{"formula": "tetragonal PbTiO3", "case": "under uniaxial strain of +1.5% in the [100] direction", "xc": "WC", "calculated Eg^dir [eV]": 2.738}
{"formula": "Y2SrTiO6", "sg": "R32", "case": "under 2 GPa", "xc": "DFT (PBEsol)", "calculated Eg^dir [eV]": 2.384}
{"formula": "zinc-blende InP", "case": "under uniaxial strain of -1% in the [110] direction", "experimental value": "unstrained InP (sphalerite, F-43m): band gap = 1.3 eV", "xc": "GW (G0W0@PBE)", "calculated Eg^dir [eV]": 1.254}
{"formula": "Ga7AlP2As6", "sg": "R3", "case": "biaxially strained by +2.4% in the (0001) plane", "xc": "r2SCAN+D3(BJ)", "remark": "doubtful: the gap is so narrow that the bands may be crossed or inverted", "calculated Eg^dir [eV]": 0.033}
{"formula": "h-BN", "case": "under 3 GPa", "experimental value": "BN (hexagonal (h-BN), P63/mmc): smallest direct gap = 6.45 eV (film, doped, 300 K, photocurrent excitation spectroscopy)", "xc": "LDA (VWN)", "calculated Eg^dir [eV]": 3.147}
{"formula": "HfS2", "case": "2D sheet, isotropic in-plane strain of +0.75%", "xc": "DFT (PBE)", "calculated Eg^dir [eV]": 2.100}
{"formula": "KMgP", "sg": "P4/nmm", "xc": "PBE0@PBE", "calculated Eg^dir [eV]": 3.212}
{"formula": "ZrHf3O8", "sg": "Pmm2", "xc": "hybrid DFT (HSE06)", "calculated Eg^dir [eV]": 6.098}
{"formula": "Cd4SiS6", "sg": "Cc", "experimental value": "band gap = 2.75 eV (monoclinic)", "xc": "DFT (PBEsol)", "calculated Eg^dir [eV]": 1.405}
{"formula": "MgHgSe2", "sg": "R3m", "case": "keeping the MgHgS2 lattice", "xc": "PBE0@PBE", "calculated Eg^dir [eV]": 2.091}
{"formula": "SnSiO4", "sg": "Cmmm", "case": "under uniaxial strain of +0.5% in the [001] direction", "xc": "GW (G0W0@PBE)", "calculated Eg^dir [eV]": 3.653}
{"formula": "MgZnO2", "sg": "R3m", "case": "(0001) in-plane biaxial strain of +1.6%, no out-of-plane cell relaxation", "experimental value": "MgZnO2 (alloy, P63mc): band gap = 4.5 eV (film)", "xc": "PBE+D3", "calculated Eg^dir [eV]": 1.490}
{"formula": "Zn2ZrTiO6", "sg": "C2/m", "case": "biaxially strained by -2% in the (001) plane", "xc": "DFT (LDA)", "calculated Eg^dir [eV]": 2.356}
{"formula": "HfSnO4", "sg": "Cmmm", "case": "biaxially strained by -1.5% in the (001) plane", "xc": "HSE06@PBE", "calculated Eg^dir [eV]": 4.311}
{"formula": "Sc5BN6", "sg": "P3m1", "xc": "DFT (LDA)", "calculated Eg^dir [eV]": 2.054}
{"formula": "Al2O3", "sg": "R3m", "case": "biaxially strained by +0.75% in the (0001) plane", "experimental value": "unstrained Al2O3 (α, R-3c): band gap = 8.8 eV (direct)", "xc": "GW (G0W0@PBE)", "calculated Eg^dir [eV]": 6.521}
{"formula": "SnPtSe2S2", "case": "2D sheet", "xc": "LDA (VWN)", "calculated Eg^dir [eV]": 1.151}
{"formula": "matlockite PbFCl", "case": "biaxially strained by -1% in the (100) plane", "experimental value": "unstrained PbFCl (P4/nmm): band gap = 5.2 eV (single crystal, reflection spectroscopy)", "xc": "HSE06@PBE", "calculated Eg^dir [eV]": 4.532}
{"formula": "InAlPAs", "sg": "R3m", "xc": "DFT (r2SCAN)", "calculated Eg^dir [eV]": 1.328}
{"formula": "GeSi3", "sg": "P-4m2", "case": "biaxially strained by -3% in the (001) plane", "xc": "DFT (PBE)", "remark": "doubtful: the gap is so narrow that the bands may be crossed or inverted", "calculated Eg^dir [eV]": 0.740}
{"formula": "WMoSe4", "sg": "P-3m1", "case": "biaxially strained by +4.5% in the (0001) plane", "experimental value": "unstrained WMoSe4 (alloy, P63/mmc): smallest direct gap = 1.6 eV (80 K, reflectance)", "xc": "DFT (PBE)", "calculated Eg^dir [eV]": 0.920}
{"formula": "WMoSe3Te", "sg": "P3m1", "case": "under uniaxial strain of -0.75% in the [11-20] direction", "xc": "PBE0", "calculated Eg^dir [eV]": 1.894}
{"formula": "Sn8S2Se3Te3", "sg": "Pmm2", "xc": "HSE06@PBE", "remark": "doubtful: the gap is so narrow that the bands may be crossed or inverted", "calculated Eg^dir [eV]": 0.389}
{"formula": "TeMoO6", "sg": "P4/mbm", "xc": "DFT (r2SCAN)", "calculated Eg^dir [eV]": 0.617}